Computed values

r2SCAN run on LiSiB in F-43m finished: shear modulus = 143 GPa, Young's modulus = 308 GPa
r2SCAN run on Sr2CdAs2 in Cmc2_1 finished: density = 5.02 g/cm³, energy above competing phases = -77 meV/atom, cohesive energy = 3.23 eV/atom
r2SCAN+rVV10 run on zinc-blende GeSi in F-43m, (110)-oriented surface finished: surface energy = 1.6 J/m²
PBEsol run on Y3Rh4Hg in R-3m, (01-15)-oriented surface finished: work function = 3.4 eV
Boltzmann equation in r2SCAN run on Y6IrO12 in R-3 (remark: without scattering by spins) finished: ratio of the lattice thermal conductivity in r2SCAN at 300 K in the best direction to that in the worst = 1.26, lattice thermal conductivity in r2SCAN at 300 K in the worst direction = 5.06 W/(m K), mean lattice thermal conductivity at 300 K by the Boltzmann equation in r2SCAN = 5.49 W/(m K)
the RPA on formation and cohesion (on r2SCAN's orbitals) run on WCo2B4 in Immm finished: cohesive energy by the RPA = 5.90 eV per atom
anisotropic Eliashberg theory in r2SCAN run on Mg2TiIn4 in I4/mmm finished: superconducting temperature by anisotropic Eliashberg theory in r2SCAN, with any correction for spin-orbit coupling = 0.0 K
r2SCAN run on OsSi2 in Cmce finished: bulk modulus = 221 GPa
r2SCAN run on Sr3Ag4Sn4 in Immm finished: volume = 26 Å³ per atom
r2SCAN run on ScPdZn in Cmcm finished: phonon-limited resistivity at 300 K along the best direction in r2SCAN, with any correction for spin-orbit coupling = 11.93 μΩ cm
r2SCAN+rVV10 run on Ti5Sn3 in P63/mcm finished: magnetic moment = 0.0 μB per atom
r2SCAN, from the elastic constants run on Ca4ZrO6 in R-3c finished: longitudinal sound speed of a polycrystal = 6.35 km/s, shear sound speed of a polycrystal = 3.38 km/s, Debye temperature from the elastic constants = 452 K
r2SCAN run on rhombohedral Ni3Se2 finished: volume = 15 Å³ per atom; vs experiment: volume 15.22 Å³/atom (diffraction)
r2SCAN run on Zr3GaN in Cmcm finished: phonon-limited resistivity at 300 K along the best direction in r2SCAN, with any correction for spin-orbit coupling = 17.46 μΩ cm
r2SCAN run on Ba2Pt in R-3m finished: density = 5.65 g/cm³, energy above competing phases = -37 meV/atom, cohesive energy = 3.97 eV/atom, states at Fermi level = 0.46 per eV per atom
optB86b-vdW run on Pt3Se4 in R-3m finished: volume = 20 Å³ per atom